First-principles data

compound	space group	system	theory	remark	result	expt.
AgInSe₂	P3m1	-	PET-OMat-S (machine-learned potential)	-	volume 29.3 Å3/atom	AgInSe2 (I-42d): volume = 27.27 Å³/atom (diffraction)
HgZn₂Te₃(010)	Cc	19.8 Å thick	HSEsol	-	computed smallest direct gap 1.587 eV	-
Al5As2P2Sb	Imm2	-	DD-RSH-CAM	-	computed band gap 1.47 eV	-
AgCuF₆	P312	neutral silver self-interstitial, 24 atoms/cell	DFT (PBEsol)	-	total spin moment per cell 0.998 μB; largest atomic spin magnetic moment 0.467 μB	-
SnSb₃(10-11)	R-3m	12.3 Å thick	HSE06 hybrid DFT	doubtful: it includes the strain energy of another functional's geometry	surface energy 0.30 J m⁻²	-
La3Ir7Rh2	C2/m	Pd substituting for Rh, 1 in 6	r2SCAN meta-GGA	-	cell parameter a 9.285 angstrom; lattice parameter b 5.360 angstrom; lattice parameter c 9.398 angstrom; average distance from the dopant site to its 6 nearest neighbors 2.686 angstrom; relative change in volume per atom 0.115 %	-
Nb2Rh3Zn	P4/mmm	(110) surface, 4.1 Å film	r2SCAN meta-GGA	-	workfunction 4.26 eV	-
MgGdAg	P-62m	-	r2SCAN meta-GGA	not the ground state; doubtful: it relaxed to a cell whose proportions differ from the given one's by over 8%	computed band gap 0.00 eV	-
Cr3CN	Cmcm	-	SevenNet-0 (machine-learned potential)	-	volume 8.9 Å3/atom	-
WMn₂Ga	Fm-3m	neutral manganese antisite on the gallium site, 32-atom supercell, elemental reference states	rVV10	-	E_form 0.02 eV	-
NaRhSe₂	R-3m	-	r2SCAN meta-GGA	-	hole conductivity effective mass (directional harmonic mean) 1.605 m_e	-
W₂TiSiC₄	P3m1	boron incorporated on the carbon sublattice (next to 4 W), site fraction 1/16	r2SCAN+rVV10	doubtful: it includes the strain energy of another functional's geometry	substitution energy E_sub 0.48 eV	-
BaSrCoVO₆	F-43m	-	PBEsol+SOC	doubtful: the cell and its end members may not have kept one structure	alloy formation enthalpy from the Fm-3m parent compounds Sr₂CoVO₆ and Ba₂CoVO₆ 3.480 meV per atom	-
alpha-AgAlO₂	-	niobium incorporated on the aluminum sublattice, site fraction 1/13	DFT-LDA	doubtful: it includes the strain energy of another functional's geometry	substitution energy E_sub 3.75 eV	-
La₆CoZn₂	P-62m	neutral lanthanum vacancy (14-fold site), 27-atom supercell, elemental reference states	r2SCAN+rVV10	doubtful: it includes the strain energy of another functional's geometry	E_form 1.56 eV	-
YZr₂Zn₉	C2/m	sodium incorporated on the zirconium sublattice, site fraction 1/6	PET-OMat-S (machine-learned potential)	-	substitution energy E_sub 1.29 eV	-
ScTaAl₄	F-43m	-	DFT-LDA	-	DOS within ~0.4 eV of EF 0.326 states/eV per atom	-
Ti5Sb3	-	(101) film, about 7 Å thick	r2SCAN meta-GGA	-	workfunction 3.98 eV	-
CoPdNi₂(100)	I-4m2	7.1 Å thick	HSE06 hybrid DFT	doubtful: the cells may be in different spin or electronic states, so their differences needn't come from the stated change	DOS within ~0.2 eV of EF 0.257 states/eV per atom; spin polarisation near the Fermi level -28.40 %; largest atomic spin magnetic moment 2.350 μB	-
In₄PAsBiSb	Pm	-	optPBE-vdW	-	formation energy from the elements -0.08 eV/atom	-
WMo₂ReSe₈	Pm	2D sheet, number of layers: 2	HSE06+D3(BJ)	-	computed band gap 0.00 eV	-
stannite Cu₂CdSnSe₄	-	nickel incorporated on the tin sublattice, site fraction 1/4	PBEsol+DMFT	-	largest lasting magnetic moment of any d shell in the paramagnetic regime 0.357 μB; max. instantaneous d moment 1.015 μB	-
TaCo2Al	Fm-3m	(110) surface, 6.2 Å film	DFT-LDA	-	workfunction 4.53 eV	-
TaNbAsP	Pc	-	OFR2	-	computed HOMO-LUMO gap 0.000 eV	-